Calculations on BiCdMgLi$_2$Sb (Pmm2) with PET-MAD-S 1.6 (machine-learned potential) yield a V/N of 25.5 Å³ per atom.
With GGA-PBEsol, we obtain for ordered In$_{0.2}$Ga$_{0.8}$As$_{0.4}$Sb$_{0.6}$ (R3m) (uniaxial strain ε = +1.5% along [0001]) (remark: without LO-TO splitting) a top zone-centre optical mode of 245 cm-1.
Calculations on Zn2GeSiSb3As (P1) with HSE yield a calculated band gap of 0.70 eV.
In the lab, MgO (Fm-3m) shows a thermal conductivity of 40 W/(m K) (ceramic, 298 K, approximate typical value, dense, fine-grained). In the lab, MgO (cubic, Fm-3m) shows a thermal conductivity of 37.7 W/(m K) (311 K). With GGA-PBEsol, we obtain for magnesium oxide (P4$_2$/mnm) a minimum optical phonon frequency ω$_{min}$ at the Γ point (imaginary modes negative) of 103.2 cm-1, an average κ$_L$ at 300 K of 69.37 W/(m·K), a lattice thermal conductivity perpendicular to the c axis at 300 K of 62.40 W/(m·K), a κ$_L$,c(300 K) of 83.31 W/(m·K) and an isotopically pure lattice thermal conductivity κ$_{pure}$ at 300 K, averaged over x, y and z of 74.92 W/(m·K).
Calculations on Sn$_2$CuAs$_3$ (Cc) with PET-MAD-S 1.6 (machine-learned potential) yield a V/N of 25.6 Å³ per atom.
With PET-OMAD-S (machine-learned potential), we obtain for Sc$_4$P$_3$Se (Pm$\bar{3}$m) a V/N of 18.4 Å³ per atom.
In experiments on unstrained CuMoO4 (P-1), the volume is 11.13 Å³/atom (diffraction). Calculations on CuMoO4-III (P-1) (-3% biaxial strain in the (010) plane) with HSE12 (remark: not the ground state) yield a V/N of 10.9 Å³ per atom.
With PET-MAD-S 1.6 (machine-learned potential), we obtain for BeHg$_2$SSe$_2$ (P3m1) a polycrystalline shear modulus in the Voigt-Reuss-Hill approximation of 13.24 GPa, a Hill-averaged Young's modulus of 36.72 GPa, a single-crystal elastic constant C11 of 61.03 GPa, a single-crystal elastic constant C12 of 46.53 GPa, a single-crystal elastic constant C13 of 39.31 GPa and a single-crystal elastic constant C33 of 135.6 GPa.